Compound; Symmetry; System; Functional; Remark; Result; observed
In3PtSc4; P4/mmm, no. 123; -; r2SCAN; -; maximum magnon velocity v_max 27 km/s; -
R-3m Bi2GeTe4(0001)/I4/mmm Bi2O2Se(103) interface; -; -; r2SCAN+rVV10 with HSE06 band edges; this method missed its lab check; conduction-band offset (Bi2GeTe4 minus Bi2O2Se) -0.44 eV; -
FeRhPd2; P4mm; -; r2SCAN + SOC; -; "local orbital moment on Fe for spin quantisation along the c axis 0.066 Bohr magnetons; local orbital moment on Rh for spin quantisation along the c axis 0.068 Bohr magnetons; orbital contribution to the Fe magnetic moment with spins oriented along the a axis 0.056 Bohr magnetons; orbital contribution to the Rh magnetic moment with spins oriented along the a axis 0.070 Bohr magnetons"; -
In3Au2CuSc3; P-62m, no. 189; 197Au Mössbauer spectrum; r2SCAN; -; "quadrupole splitting (QS) at the Au site 1.64 mm/s; Au-site Vzz 15.4 ×10²¹ V/m²; Au-site field-gradient asymmetry parameter 0.00"; -
Ti2O9P2; P-1, no. 2; niobium dopant on a titanium site, on the 2i (0.28, 0.77, 0.15) site; r2SCAN with HSE06 band edges; further charges may be stable; charge-state transition level (+1/0) under the CBM 0.75 eV; -
LaMnRuGe2; I-4m2; -; r2SCAN + SOC; -; "local orbital moment on La for spin quantisation along the c axis 0.000 Bohr magnetons; local orbital moment on Mn for spin quantisation along the c axis 0.021 Bohr magnetons; orbital contribution to the La magnetic moment with spins oriented along the a axis -0.002 Bohr magnetons; orbital contribution to the Mn magnetic moment with spins oriented along the a axis 0.023 Bohr magnetons; orbital contribution to the Ru magnetic moment with spins oriented along the a axis 0.021 Bohr magnetons"; -
PdNiLa2O6; R-3, no. 148; -; r2SCAN; -; "antiferromagnetic-to-paramagnetic transition temperature 84 K; molecular-field ordering temperature 110 K; ΘCW -117 K; energy span of the magnon dispersion 32 meV; maximum magnon velocity v_max 21 km/s"; -
TcGaSr2O6; Fm-3m, no. 225; -; HSE06; -; calculated electronic band gap 0.66 eV; -
GaBeCuSe3; Cm, no. 8; -; r2SCAN; -; "root-mean-square displacement of Cu along one axis at 298 K 0.118 angstrom; root-mean-square displacement of Be along one axis at 298 K 0.102 angstrom; root-mean-square displacement of Ga along one axis at 298 K 0.093 angstrom; root-mean-square displacement of Se along one axis at 298 K 0.088 angstrom"; -
MnCu2K2Te4; C2/m, no. 12; -; r2SCAN + SOC; -; "magnetocrystalline anisotropy K 2.82 MJ/m³; magneto-crystalline anisotropy energy E_MCA 4.3 meV per magnetic atom"; -
BeAg2SiTe4; I-4, no. 82; -; r2SCAN+rVV10 and r2SCAN; -; polaron effective mass mp* (holes) 0.34 m_0; -
IrLa6P2S3; C2/m, no. 12; -; r2SCAN+rVV10; -; "Ir-site Vzz 17.4 ×10²¹ V/m²; Ir-site field-gradient asymmetry parameter 0.62; magnitude of the Ir quadrupole coupling constant 343 MHz; Ir NQR frequency ν_NQR (highest line) 182 MHz"; -
Pm-3m CsPbF3(100)/Fm-3m SrSe(100) interface; -; -; r2SCAN+rVV10 with HSE06 band edges; -; "valence-band offset (CsPbF3 minus SrSe) -0.82 eV; conduction-band offset (CsPbF3 minus SrSe) -1.17 eV"; -
Tc2Cl8F; C2/m, no. 12; -; r2SCAN; -; lowest spin-wave speed c_min 4.7 km/s; -
LaCu3Fe4O12; Im-3; at 300 K; r2SCAN+U; -; "wavenumber below which vibrational modes carry 50% of the heat current 66 cm⁻¹; wavenumber below which vibrational modes carry 90% of the heat current 183 cm⁻¹"; -
TiAgTlF6; P3, no. 143; -; r2SCAN shifted to the HSE06 gap; -; "refractive index extrapolated to infinite wavelength 1.69; electronic part of the relative permittivity (εel) 2.86; n at 589 nm 1.72; birefringence in the long-wavelength limit 0.024; Δn at 589 nm 0.027; constringence 35"; -
pyrochlore Ir2In2O7; -; -; r2SCAN; -; "Ir-site Vzz -8.37 ×10²¹ V/m²; Ir-site field-gradient asymmetry parameter 0.00"; -
Fdd2 PtF4(010) on P4/nmm BaHBr(101); -; -; r2SCAN+rVV10; -; "work of separation W_sep 2.04 J/m²; interface dipole potential step ΔV 2.95 eV"; -
monolayer Bi2Se3 on W(110); -; -; r2SCAN+rVV10 with HSE06 band edges; "the sheet didn't stay whole; this method failed a lab check: a barrier's change between two contacts, against spectra"; n-SBH -0.528 eV; -
BiAuSb2; C2/m, no. 12; 197Au Mössbauer spectrum; r2SCAN+rVV10; -; "quadrupole splitting (QS) at the Au site -1.61 mm/s; Au-site Vzz -14.7 ×10²¹ V/m²; Au-site field-gradient asymmetry parameter 0.47"; -
La8RuIrPd2; P2/m; 193Ir Mössbauer spectrum; r2SCAN; -; "quadrupole splitting (QS) at the Ir site -3.69 mm/s; Ir-site Vzz -21.5 ×10²¹ V/m²; Ir-site field-gradient asymmetry parameter 0.84"; -
ZnCu2O4; I41/amd, no. 141; holes; HSE06 + SOC; -; "300 K Seebeck coefficient when doped to 1e+18 carriers per cubic centimeter 814 uV/K; 300 K Seebeck coefficient when doped to 1e+19 carriers per cubic centimeter 615 uV/K; 300 K Seebeck coefficient when doped to 1e+20 carriers per cubic centimeter 417 uV/K; 300 K Seebeck coefficient when doped to 1e+21 carriers per cubic centimeter 218 uV/K"; -
K2NiF4-type TiSr2O4; -; structure from r2SCAN relaxation; G0W0 from PBE; -; calculated electronic band gap 3.80 eV; band gap = 3.52 eV (powder, 295 K, diffuse reflectance)
R-3m Bi2GeTe4(0001) on P63/m Si3N4(10-10); -; -; r2SCAN+rVV10 with HSE06 band edges; this method missed its lab check; conduction-band offset (Bi2GeTe4 minus Si3N4) -4.33 eV; -
Ir2CaO6; Pnma, no. 62; -; r2SCAN; -; "Ir-site Vzz -13.1 ×10²¹ V/m²; Ir-site field-gradient asymmetry parameter 0.38"; -
AuAgK2H6; I4/mmm, no. 139; 197Au Mössbauer spectrum; r2SCAN; -; "quadrupole splitting (QS) at the Au site 7.81 mm/s; Au-site Vzz 73.6 ×10²¹ V/m²; Au-site field-gradient asymmetry parameter 0.00"; -
SrYCuSe2S; Cmcm; -; r2SCAN + SOC; -; S (undoped, 600 K) -400 uV/K; -
HgYb2O4; C2/m, no. 12; -; r2SCAN; -; "Hg-site Vzz -62.4 ×10²¹ V/m²; Hg-site field-gradient asymmetry parameter 0.18; magnitude of the Hg quadrupole coupling constant 583 MHz; Hg NQR frequency ν_NQR (highest line) 293 MHz"; -
Fm-3m PbS(110) on Pna21 LiB3O5(100); -; -; r2SCAN+rVV10 with HSE06 band edges; this method missed its lab check; conduction-band offset (PbS minus LiB3O5) -3.19 eV; -
Al2CuIr2VTi2; P-4m2, no. 115; -; r2SCAN; -; "lowest-energy plasmon 17.95 eV; hyperbolic window width 0.00 eV"; -
Sb11Se89 glass; -; -; r2SCAN; -; static relative permittivity εr 9.379; -
PuAl2Sr3O9; P-3m1, no. 164; -; r2SCAN; -; Pu spin moment magnitude (with SOC) 0.20 Bohr magnetons; -